Calculated properties

1. triclinic CsAlAs₂Se₅ (space group P1): HSE06 calculated smallest direct gap 2.73 eV, calculated E_gap with SO coupling 2.47 eV
2. H6Si2C2O3 (space group C2): HSE06 calculated smallest direct gap 7.18 eV
3. triclinic Mg₄Sn₅O₁₄ (space group P1̄): r²SCAN calculated smallest direct gap 3.07 eV
4. orthorhombic Sr₃P₂H₄ (space group Pna2₁): HSE06 calculated smallest direct gap 1.89 eV, calculated E_gap with SO coupling 1.89 eV
5. monoclinic K₂ZrO₂(O₂) (space group C2/c): HSE06 calculated smallest direct gap 5.41 eV
6. orthorhombic Hg₃CdIn₂O₄(BO₃)₂ (space group Pbam): HSE06 calculated smallest direct gap 1.97 eV, calculated E_gap with SO coupling 1.90 eV
7. triclinic Sn₂ClF₅ (space group P1): HSE06 calculated smallest direct gap 4.55 eV
8. α-La₂S₃: HSE06 calculated smallest direct gap 1.73 eV; vs experiment: La2S3 (γ, Th3P4-defect structure, I-43d): optical gap = 2.9 eV
9. orthorhombic K₄BaCu₆O₁₂ (space group Cmmm): r2SCAN+U calculated smallest direct gap 1.66 eV
10. monoclinic Sc₁₆W₇O₄₆ (space group C2/m): r2SCAN+U calculated smallest direct gap 0.64 eV
11. SrAl2ThO6 (space group Cmcm): PBE0 calculated smallest direct gap 6.56 eV, ρ 7.28 g/cm3, decomposition energy ΔE_d (compound minus competing phases) 54 meV/atom
12. alpha-MoO3 (space group Pnma): HSE06+D3 calculated smallest direct gap 4.42 eV, calculated E_gap with SO coupling 3.44 eV, ρ 4.75 g/cm3, decomposition energy ΔE_d (compound minus competing phases) 58 meV/atom; vs experiment: band gap = 2.8 eV (powder, diffuse reflectance), density = 4.692 g/cm³ (molybdite, orthorhombic, 294 K); MoO3 (orthorhombic alpha-MoO3, Pnma): smallest direct gap = 3.2 eV (nanostructure, diffuse reflectance spectroscopy)
13. tetragonal MgSnP₂ (space group P4̄m2): HSE06 calculated smallest direct gap 1.43 eV, calculated E_gap with SO coupling 1.41 eV
14. monoclinic BiInSe₂ (space group P2₁/m): HSE06 calculated smallest direct gap 0.39 eV
15. tetragonal BeIn₂S₄ (space group I4̄): HSE06 calculated smallest direct gap 2.93 eV
16. triclinic Sc₂S₃ (space group P1̄): GGA-PBEsol calculated smallest direct gap 1.48 eV; vs experiment: Sc2S3 (Fddd): band gap = 2.8 eV
17. monoclinic BiNbO₅ (space group Cc): HSE06 calculated smallest direct gap 2.21 eV
18. tetragonal Pb₂NiF₆ (space group I4/mmm): r2SCAN+U calculated smallest direct gap 4.36 eV
19. orthorhombic Sr₅Y₂O₈ (space group Cmcm): HSE06 calculated smallest direct gap 4.81 eV, calculated E_gap with SO coupling 4.73 eV
20. triclinic Ba₄HfN₄ (space group P1̄): HSE06 calculated smallest direct gap 1.84 eV, calculated E_gap with SO coupling 1.82 eV
21. tetragonal KAg₂SbO₄ (space group P4₁22): HSE06 calculated smallest direct gap 2.20 eV
22. La3Au3Sb4 (space group I-43d): HSE06 calculated smallest direct gap 1.02 eV, calculated E_gap with SO coupling 0.77 eV; vs experiment: smallest direct gap = 0.7 eV (polycrystal, optical reflectivity), band gap = 0.15 eV (polycrystal, optical reflectivity)
23. Li4Ca3AlPN6 (space group Cm): r²SCAN calculated smallest direct gap 3.27 eV
24. monoclinic Na₂Cu₂MgSi₂Se₆ (space group C2): HSE06 calculated smallest direct gap 2.78 eV, calculated E_gap with SO coupling 2.69 eV
25. orthorhombic MgCdZn₃O₅ (space group Pna2₁): HSE06 calculated smallest direct gap 2.55 eV, decomposition energy ΔE_d (compound minus competing phases) 24 meV/atom
26. InGa2F9 (space group P321): HSE06 calculated smallest direct gap 7.00 eV
27. MgSnS2 (space group Pnma): HSE06+D3 calculated smallest direct gap 2.70 eV, calculated E_gap with SO coupling 2.56 eV, ρ 3.82 g/cm3, decomposition energy ΔE_d (compound minus competing phases) 101 meV/atom
28. monoclinic Cs₂MgS₃ (space group C2/m): HSE06 calculated smallest direct gap 3.08 eV
29. karrooite (MgTi2O5) (space group Cmcm): HSE06 calculated smallest direct gap 4.53 eV; vs experiment: band gap = 3.4 eV (pseudobrookite)
30. Ca4(SH)(OH)7 (space group P3m1): HSE06 calculated smallest direct gap 5.19 eV
31. rhombohedral Cs₂InIrTe₂Se₂ (space group R3̄m): HSE06 calculated smallest direct gap 1.21 eV, calculated E_gap with SO coupling 0.85 eV
32. hexagonal Si₃TeO₉ (space group P6₃/m): HSE06 calculated smallest direct gap 5.54 eV, calculated E_gap with SO coupling 5.24 eV